Computed values

We ran DFT (r2SCAN) on tetragonal Lu3LaO4Cl4 in I4mm and found that its theoretical E_g is 4.96 eV. When Li(i)[0] in rhombohedral AlYO3 in R3 (40-site supercell, all Δμ = 0 relative to the elemental phases) is calculated with DFT (PBEsol) (remark: doubtful: it includes the strain energy of another functional's geometry), the E_f is 0.11 eV. We ran DFT-LDA on a sheet of PtPBr in P3m1 (1 layer) (remark: doubtful: it includes the strain energy of another functional's geometry) and found that its cleavage energy is 0.17 J m-2. We ran HSE06@PBE on the (010) facet of monoclinic B4N3P in Cm (5.5 Å thick layer) (remark: doubtful: the cells may differ in a second way, such as a distortion that only some of them made, so their differences needn't come from the stated change) and found that its theoretical lowest direct bandgap is 3.948 eV. When the (111) facet of gamma-FeSi2 (6.2 Å thick layer) is calculated with MACE-MPA-0 (machine-learned potential), the surface energy per unit area is 1.11 J m-2. When a neutral S-on-Se antisite (site 1 of 2) in Pt2SSe2Te in P3m1 (24-atom cell) is calculated with optB88-vdW, the density of states N(E) averaged over approximately E_F ± 0.4 eV is 0.284 states/eV per atom. When P(S) (next to 4 Cd) in rhombohedral Hg2Cd3S3Se2 in R3m (1 of 12 replaced) is calculated with DFT-LDA (remark: doubtful: it includes the strain energy of another functional's geometry), the substitutional energy is 2.22 eV. We ran r2SCAN+rVV10 on As(Se) (next to 3 Ta) in hexagonal MoTaSe4 in P-6m2 (1 of 16 replaced) and found that its density of states N(E) averaged over approximately E_F ± 0.4 eV is 0.362 states/eV per atom. In the lab, SiO2 (P41212) shows a formation enthalpy of -908.3 kJ/mol, or -3.138 eV/atom (298 K). When alpha-cristobalite SiO2 is calculated with DFT (r2SCAN) (remark: doubtful: it includes the strain energy of another functional's geometry), the ΔE_f is -3.05 eV atom⁻¹. Experiment gives CuScS2 (P3m1) a volume of 18.40 Å³/atom (diffraction). When trigonal CuScS2 in P3m1 is calculated with DFT (PBE), the average volume per atom is 18.4 A^3/atom. When monoclinic AlGaInPAs2 in Cc is calculated with DFT (PBE) (remark: doubtful: it includes the strain energy of another functional's geometry), the mixing enthalpy with respect to Cm In2AlPAs2 and Cm Ga2AlPAs2 is 4.522 meV per atom. We ran DFT (r2SCAN) on the (001) facet of orthorhombic IrSi (9.4 Å thick layer) (remark: doubtful: it includes the strain energy of another functional's geometry) and found that its surface energy per unit area is 2.41 J m-2.